## Mo3SCl7 (No. 156)
r²SCAN+U+rVV10 results
remark: One compound that might be among its lowest competing phases, Mo15S19 (from the Materials Project, space group P6_3/m, with 68 atoms in its primitive cell), went uncalculated, so the energy above the hull may be too low
energy above the ground-state hull: 18 meV atom⁻¹